We ran MACE-MPA-0+D3(BJ) (machine-learned potential) on hexagonal CdS and found that its mean atomic volume is 25 Å³/atom. As measured, it has a volume of 25.12 Å³/atom (diffraction).
We ran r²SCAN on B2AsSb [P-4m2] (at 8 GPa) and found that its mean atomic volume is 15 Å³/atom.